First-principles data

[DFT (r2SCAN)] La3Sn2 (P4/mbm): largest atomic moment = 0.20 μB, magnetisation = 0.06 T, size of the spin polarisation at Fermi level = 7 %, lead of parallel spins over the best other order = 32 meV per magnetic atom
[DFT (r2SCAN)] Lu6Zr26C31 (Pm-3m): theoretical band gap = 0.0 eV
[r²SCANh] TlZn6Be6AuS14 (R3): energy of formation = -0.9 eV/atom
[hybrid DFT (HSE06)] rubidium niobate (P4mm): theoretical least direct gap = 4.14 eV, theoretical band gap with spin-orbit coupling = 3.10 eV, density = 4.55 g/cm³, energy above competing phases = 29 meV/atom
[r²SCAN+rVV10] Hg3Bi4Sb2 (P-1), (011) surface: surface energy = 0.4 J/m2
[DFT (r2SCAN)] (110) β1-trinickel silicide surface, no spin: surface energy = 2.5 J/m2
[DFT (r2SCAN)] Hf2Sn2C (P6_3/mmc): net moment = 0.0 μB/atom
[DFT (r2SCAN)] GaAl(BO3)2 (R-3), (2-1-16) surface: surface energy = 1.3 J/m2
[HSE06, as a correction to r²SCAN] (010) Tl2AlCl9 surface (C222_1): ionisation energy by HSE06 = 9.30 eV, electron affinity by HSE06 = 7.20 eV
[hybrid DFT (HSE06)] Mg7Zn8AlOF31 (Cmm2): theoretical band gap = 5.5 eV
[r²SCAN+rVV10] KSc12S16 (R-3m): energy of formation = -2.1 eV/atom
[DFT (r2SCAN)] (100) barium indate surface (Pbam): surface energy = 1.0 J/m2
[DFT (r2SCAN)] Ni3Al2Si3 (Pmmn), (101) surface, no spin: surface energy = 1.6 J/m2
[DFT (r2SCAN)] ordered ZnTe0.8Se0.2 (P3m1): electronic permittivity by r2SCAN = 7.45
[DFT (r2SCAN)] Ba2CuWO6 (I4/mmm), neutral missing oxygen atom, O-rich: defect formation energy = 3.2 eV
[hybrid DFT (HSE06)] silver aluminate (Pna2_1): theoretical band gap = 2.4 eV; vs observed: band gap = 2.95 eV (powder)